With PBE, we obtain for cubic Mn1 V1 in Pm-3m (strained +1.8% in shear between [001] and [110]) a mean Fermi velocity of 4.937 10⁵ m/s, an energy relative to the unstrained cell of 1.231 meV/atom and a shear stress of 1.777 GPa.

With PBEsol, we obtain for fluorite-type strontium chloride an electron effective mass of 0.38 m_e.

With WC, we obtain for trigonal Al1 Au1 Ga1 P3 in P3m1 a density of states within about 0.2 eV of the Fermi level of 0.323 states/eV per atom.

With HSE06@PBE, we obtain for trigonal Al1 B1 N2 in P3m1 (+4.5% biaxial (0001) strain at constant perpendicular cell length) a theoretical smallest direct gap of 5.542 eV.

Calculations on rhombohedral ordered NaTa0.5Nb0.5O3 in R3 with PBE yield a volume of 13.3 Å³/atom.

With LDA, we obtain for cubic cesium zirconium iodide (Cs2ZrI6) in Fm-3m (under biaxial strain of -0.8% in the (001) plane) an energy relative to the unstrained cell of 0.401 meV/atom and a mean in-plane stress, positive in tension of -0.211 GPa.

Calculations on cubic Ag1 Cs2 I6 Lu1 in Fm-3m (strained +0.75% in shear between [110] and [001]) with HSE06@PBE yield a theoretical smallest direct gap of 3.239 eV.

With PBEsol, we obtain for tetragonal ordered Zr0.5Ti0.5N in P4/mmm a density of 6.489 g/cm³, a mean distance to the nearest neighbour of 2.197 Å, a lattice constant a of 3.120 Å, a lattice constant c of 4.394 Å and a mean distance from the Zr site to its 6 nearest neighbours of 2.203 Å.

Calculations on L12 VPd3 with SCAN (remark: not the ground state) yield a volume of 14.5 Å³/atom. In the lab, VPd3 (I4/mmm) shows a volume of 14.34 Å³/atom (diffraction).

Calculations on α-alumina (pressurized to 6 GPa) with PBEsol (remark: without LO-TO splitting) yield a highest zone-center phonon of 763 cm-1. Measurements on Al2O3 (corundum, R-3c) at ambient pressure find a highest zone-centre phonon of 751 cm⁻¹ (ceramic, Raman backscattering).

With vdW-DF-C09, we obtain for trigonal Co8 Nb1 Ta2 Ti1 in P3m1 a magnetic moment of 0.08 μB/atom.

Calculations on PbCd3Se2Te2 in Cm with PBE+D3(BJ) yield an electron effective mass of 0.23 m_e.

Calculations on Ba3TiO5 in I4/mcm (+1% biaxial strain in the (110) plane) with PBE yield an energy relative to the unstrained cell of 1.184 meV/atom and a mean in-plane stress, positive in tension of 1.161 GPa.

With r2SCAN, we obtain for rutile-type ruthenium dioxide (under biaxial strain of +2.4% in the (001) plane) a density of states within about 0.2 eV of the Fermi level of 0.585 states/eV per atom.

Calculations on tetragonal ordered Hf0.25Zr0.75Se2 in P-4m2 with LDA (remark: doubtful: the gap is so narrow that the bands may be inverted) yield an electron effective mass of 0.45 m_e.

Calculations on cubic Al1 In1 O3 in Pm-3m with revTPSS yield a density of states within about 0.2 eV of the Fermi level of 0.233 states/eV per atom.